## Zn2Au2Li in C2/m
r2SCAN results
volume: 15.1 Å³/atom

## Ca5Au4 in P21/c
r2SCAN results
volume: 26.2 Å³/atom
experiment: volume 26.10 Å³/atom (diffraction)

## NbHf5C5 in C2/m
r2SCAN results
volume: 13.3 Å³/atom

## Y2SrH8 in Immm
r2SCAN results
volume: 10.3 Å³/atom

## Nb4VMo5 in P4/mmm
r2SCAN results
volume: 16.2 Å³/atom

## UCsOSe2 in P21/m
r²SCAN+rVV10 results
volume: 31.2 Å³/atom

## In2Zn3O6 in R3m
r2SCAN results
volume: 12.7 Å³/atom

## InAc2LiS5 in Cmc21
r2SCAN results
volume: 23.7 Å³/atom

## PdSBr2 in P-1
r²SCAN+rVV10 results
volume: 24.9 Å³/atom

## C11H6AgNO4 in P-1
r²SCAN+rVV10 results
volume: 9.8 Å³/atom
experiment: volume 10.33 Å³/atom (293 K, diffraction)

## NbRhIn in Immm
r2SCAN results
volume: 17.1 Å³/atom

## BaTlCs2Br5 in Cmc21
r²SCAN+rVV10 results
volume: 41.6 Å³/atom

## Sn4Cu8Ca3 in P63mc
r2SCAN results
volume: 18.3 Å³/atom

## CmB3O6 in C2/c
r2SCAN results
volume: 10.1 Å³/atom

## SrCa7Mn8O21 in P1
r²SCAN+U results
volume: 11.8 Å³/atom

## RuZr3 in Cmcm
r2SCAN results
volume: 21.0 Å³/atom

## PuCs2Br4 in I4/mmm
r²SCAN+U results
volume: 45.3 Å³/atom

## ZrEuS3 in Pnma
r2SCAN results
volume: 22.9 Å³/atom
experiment: volume 22.28 Å³/atom (296 K, diffraction)

## Co3Ni2Rh2 in C2/m
r2SCAN results
volume: 11.8 Å³/atom

## Mo2ErKO8 in Pbcn
r2SCAN results
volume: 15.3 Å³/atom
experiment: volume 15.14 Å³/atom (100 K, diffraction)

## VNbTe4 in P2/m
r²SCAN+rVV10 results
volume: 27.3 Å³/atom

## Ti5O in C2/c
r2SCAN results
volume: 14.9 Å³/atom

## Ni12Fe3Si in P4/mmm
r2SCAN results
volume: 10.8 Å³/atom

## Zn4PdCa2Ge3 in P-4m2
r2SCAN results
volume: 18.6 Å³/atom